DFT results

DD-r²SCANH gives Ag2NbO4Tl [#121] (on the lattice of Na2TlNbO4) a theoretical smallest direct gap of 4.018 eV.
In experiments on unstrained CdS (P63mc), the band gap is 2.42 eV. DD-r²SCANH gives wurtzite CdS [P63mc] (+1% uniaxial strain along [1-100], other dimensions held) a theoretical smallest direct gap of 2.508 eV.
LDA gives BaGe7P12 [#148] (+2% biaxial strain in the (0001) plane) a theoretical smallest direct gap of 1.083 eV.
HSE06 gives silver(III) oxide (Ag2O3) [#43] (+2% biaxial strain in the (100) plane) a theoretical smallest direct gap of 1.840 eV.
HSE03 predicts that indium niobate (InNbO4) [#13] has a theoretical smallest direct gap of 4.665 eV and a median photon energy of the optical transitions of 8.520 eV.
evGW0@r²SCAN predicts that TaCl3Br [C2/m] has a theoretical smallest direct gap of 2.942 eV.
HSE06 gives H6Rb2Si [#225] (-1% biaxial strain in the (111) plane) a theoretical smallest direct gap of 3.600 eV, a mh* (harmonic average over directions) of 1.426 m_e, a strain energy per atom of 0.418 meV/atom and an avg. in-plane stress (+ = tension) of -0.355 GPa.
LDA predicts that C4H5BrN2O [#2] (at 4 GPa) has a theoretical smallest direct gap of 3.212 eV.
HSE06 predicts that AlAsGa6Sb6 [#44] has a theoretical smallest direct gap of 0.876 eV and a mh* (harmonic average over directions) of 0.112 m_e.
r²SCANh gives Ag2AlCl6Na [#225] a theoretical smallest direct gap of 2.990 eV.
rVV10 gives C14H4Te12 [P-1] a theoretical smallest direct gap of 0.406 eV.
HSE06 predicts that CaCdO6SeZn [#146] (on the lattice of CaZnCdTeO6) (remark: doubtful: a control may not isolate what it is meant to, or may not be quite as described) has a theoretical smallest direct gap of 2.964 eV.
mBEEF predicts that ordered Mg0.25Zn0.75Se [#215] has a theoretical smallest direct gap of 2.241 eV.
r2SCAN predicts that AgCuAl2S4 [I-42m] (+1.5% biaxial strain in the (001) plane, other dimensions held) has a theoretical smallest direct gap of 1.671 eV.
HSE06 predicts that ordered LiVSe1.5S0.5 [#156] (on the lattice of Li2Nb2Se3S) has a theoretical smallest direct gap of 0.234 eV.
GW (G0W0@r²SCAN) gives ordered KTa0.5Nb0.5O3 [#8] a theoretical smallest direct gap of 3.789 eV.
DD-RSH-CAM gives Na9NTe3 [Pm-3m] a theoretical smallest direct gap of 1.863 eV.
PBEsol predicts that ordered Ga0.2Al0.8As0.4Sb0.6 [#119] has a theoretical smallest direct gap of 0.871 eV.
HSE12s predicts that C10H7N3 [#2] has a theoretical smallest direct gap of 3.102 eV.
r2SCAN predicts that La6MoO12 [#148] has a theoretical smallest direct gap of 2.793 eV.
PBEsol gives a nanosheet of ordered HfSe0.75Te1.25 (+1.5% biaxial strain in its plane) (remark: doubtful: the gap is so narrow that the bands may be crossed or inverted) a theoretical smallest direct gap of 0.089 eV.
PBEsol predicts that Br2I4In2Sn [#12] has a theoretical smallest direct gap of 0.296 eV.
HSE06 gives lithium uranate (Li2UO4) [#139] a theoretical smallest direct gap of 4.356 eV and a mh* (harmonic average over directions) of 3.334 m_e.
TM gives ordered CdS0.2Se0.2Te0.6 [#160] (+3% biaxial strain in the (0001) plane) a theoretical smallest direct gap of 0.471 eV.